Simulation summary

r²SCAN gives Sc2CuSi2 (space group C2/m) (remark: the magnetic order is undecided) a maximum local magnetic moment of 0.14 Bohr magnetons, a volume magnetization μ_0M of 0.06 T and an absolute DOS spin polarization at E_F of 36 %.

r²SCAN predicts that FePd7 (space group I4/mmm) has a maximum local magnetic moment of 3.58 Bohr magnetons, a volume magnetization μ_0M of 0.57 T and a min(E_non-FM) − E_FM of 47 meV per magnetic atom.

r²SCAN gives Fe6AlGe (space group P4/mmm) a maximum local magnetic moment of 2.65 Bohr magnetons, a volume magnetization μ_0M of 1.77 T, an absolute DOS spin polarization at E_F of 26 % and a min(E_non-FM) − E_FM of 114 meV per magnetic atom.

r²SCAN+U+rVV10 gives CuMnO3F (space group C2/m) a maximum local magnetic moment of 2.57 Bohr magnetons, a volume magnetization μ_0M of 0.62 T, an absolute DOS spin polarization at E_F of 100 % and a min(E_non-FM) − E_FM of 7 meV per magnetic atom.

r²SCAN predicts that TcCo2Ga4 (space group P4/mmm) (remark: the magnetic order is undecided) has a maximum local magnetic moment of 0.77 Bohr magnetons, a volume magnetization μ_0M of 0.00 T, an absolute DOS spin polarization at E_F of 0.00 % and a min(E_non-FM) − E_FM of -2 meV per magnetic atom.

r²SCAN predicts that orthorhombic perovskite SrRhO3 has a maximum local magnetic moment of 0.50 Bohr magnetons, a volume magnetization μ_0M of 0.19 T, an absolute DOS spin polarization at E_F of 100 % and a min(E_non-FM) − E_FM of 27 meV per magnetic atom.

r²SCAN predicts that CuPdO2 (space group Pmmm) has a maximum local magnetic moment of 0.51 Bohr magnetons, a volume magnetization μ_0M of 0.00 T, an absolute DOS spin polarization at E_F of 0.00 % and a min(E_non-FM) − E_FM of -32 meV per magnetic atom.

r²SCAN predicts that Li3Nb4VO12 (space group P1) (remark: the magnetic order is undecided) has a maximum local magnetic moment of 1.84 Bohr magnetons, a volume magnetization μ_0M of 0.11 T, an absolute DOS spin polarization at E_F of 83 % and a min(E_non-FM) − E_FM of 7 meV per magnetic atom.

r²SCAN+rVV10 gives Fe2Zn (space group P-3m1) a maximum local magnetic moment of 2.55 Bohr magnetons, a volume magnetization μ_0M of 1.54 T, an absolute DOS spin polarization at E_F of 28 % and a min(E_non-FM) − E_FM of 70 meV per magnetic atom.

r²SCAN predicts that YNiO3 (space group Pnma) has a maximum local magnetic moment of 1.32 Bohr magnetons and a min(E_non-FM) − E_FM of 11 meV per magnetic atom. Experimentally, YNiO3 (monoclinic distorted perovskite, insulating state, P21/c) has an ordered moment of 0.7 μB (powder, for Ni).

r²SCAN predicts that Sc3C (space group C2/m) (remark: the magnetic order is undecided) has a maximum local magnetic moment of 0.09 Bohr magnetons, a volume magnetization μ_0M of 0.10 T, an absolute DOS spin polarization at E_F of 33 % and a min(E_non-FM) − E_FM of 3 meV per magnetic atom.

r²SCAN gives PuVSi3 (space group P6_3/mmc) a maximum local magnetic moment of 4.86 Bohr magnetons, a volume magnetization μ_0M of 0.00 T, an absolute DOS spin polarization at E_F of 0.00 % and a min(E_non-FM) − E_FM of -76 meV per magnetic atom.

r²SCAN gives HfNi5 (space group F-43m) a maximum local magnetic moment of 0.64 Bohr magnetons, a volume magnetization μ_0M of 0.24 T, an absolute DOS spin polarization at E_F of 59 % and a min(E_non-FM) − E_FM of 51 meV per magnetic atom.

r²SCAN predicts that Heusler Co2VAl has a maximum local magnetic moment of 1.12 Bohr magnetons, a volume magnetization μ_0M of 0.50 T, an absolute DOS spin polarization at E_F of 100 % and a min(E_non-FM) − E_FM of 105 meV per magnetic atom. In experiments on Co2VAl (Fm-3m), the ordered moment is 0.92 μB (for Co) and the saturation moment per atom is 0.4875 μB.

r²SCAN gives Rb3Mn2Br7 (space group I4/mmm) a maximum local magnetic moment of 4.44 Bohr magnetons, a volume magnetization μ_0M of 0.00 T and a min(E_non-FM) − E_FM of -50 meV per magnetic atom.

r²SCAN+U predicts that InMoO3 (space group P-1) has a maximum local magnetic moment of 1.64 Bohr magnetons and a volume magnetization μ_0M of 0.00 T.

r²SCAN+U predicts that BaCuInF7 (space group C2/c) (remark: the magnetic order is undecided) has a maximum local magnetic moment of 0.79 Bohr magnetons, a volume magnetization μ_0M of 0.08 T and a min(E_non-FM) − E_FM of 0.0 meV per magnetic atom.

r²SCAN gives Ti2Ta5 (space group C2/m) a maximum local magnetic moment of 0.50 Bohr magnetons, a volume magnetization μ_0M of 0.00 T, an absolute DOS spin polarization at E_F of 0.00 % and a min(E_non-FM) − E_FM of -12 meV per magnetic atom.

HSEsol predicts that RbO3 (space group P2_1/c) (remark: the magnetic order is undecided) has a maximum local magnetic moment of 0.29 Bohr magnetons, a volume magnetization μ_0M of 0.00 T and a min(E_non-FM) − E_FM of 0.0 meV per magnetic atom.

r²SCAN+rVV10 predicts that Sc2Co (space group I4/mcm) has a maximum local magnetic moment of 0.85 Bohr magnetons, a volume magnetization μ_0M of 0.00 T and an absolute DOS spin polarization at E_F of 0.00 %.

r²SCAN gives Eu2SbI (space group R-3m) a maximum local magnetic moment of 6.93 Bohr magnetons, a volume magnetization μ_0M of 0.00 T and a min(E_non-FM) − E_FM of -4 meV per magnetic atom.

r²SCAN predicts that Ba2AmZrO6 (space group P4/mmm) has a maximum local magnetic moment of 4.48 Bohr magnetons and a volume magnetization μ_0M of 0.00 T.

r²SCAN predicts that Cr5Se6S2 (space group C2/m) has a maximum local magnetic moment of 2.97 Bohr magnetons, a volume magnetization μ_0M of 0.63 T, an absolute DOS spin polarization at E_F of 90 % and a min(E_non-FM) − E_FM of 17 meV per magnetic atom.

r²SCAN+U predicts that MnGaSbO5 (space group Pbam) has a maximum local magnetic moment of 2.56 Bohr magnetons, a volume magnetization μ_0M of 0.00 T and a min(E_non-FM) − E_FM of -6 meV per magnetic atom.